Simulation summary

| Formula | Symmetry | System | Theory | Remark | Result | experimental value |
|---|---|---|---|---|---|---|
| orthorhombic ordered Ta0.5Nb0.5As0.5P0.5 | Pmm2 | - | SCAN | - | D(E) averaged from about 0.2 eV below to about 0.2 eV above EF 0.093 states/eV per atom | - |
| rhombohedral ordered Hg0.5Zn0.5S0.5Se0.5 | R3m | - | PBEsol | - | elastic stiffness constant C44 18.54 GPa; isotropic Poisson ratio (VRH) 0.349; longitudinal wave velocity of the polycrystalline aggregate 3.662 km/s; transverse elastic wave velocity in the polycrystal 1.764 km/s; elastic-constant Debye temperature TD 205.2 K | - |
| tetragonal MnZnSn intermetallic | P4/nmm | cell parameters taken from MnZnGe | HISS | - | D(E) averaged from about 0.2 eV below to about 0.2 eV above EF 0.272 states/eV per atom; spin polarization near the Fermi level -29.85 %; largest on-site spin moment 4.176 μ_B | - |
| tetragonal NbIrNiZn intermetallic | I-4m2 | - | SevenNet-l3i5 (machine-learned potential) | without LO-TO splitting | highest Γ-point phonon frequency 183 1/cm | - |
| InAl3N4 | P3m1 | at 16 GPa | PET-OMAD-S (machine-learned potential) | - | volume 10.8 Å³/atom | - |
| monoclinic Ca3VO4 (calcium vanadium oxide) | P2/c | - | r2SCAN | - | lowest optical phonon frequency at Γ (imaginary shown as negative) 176.9 1/cm | - |
| monoclinic Pt8AgAu intermetallic | P2/m | - | HSE06 | - | volume 15.5 Å³/atom | - |
| ScRh3 | Pm-3m | - | r2SCAN+SOC | - | enthalpy of formation -0.65 eV atom⁻¹ | formation enthalpy = -207 kJ/mol (give or take 0.015, by direct synthesis calorimetry) |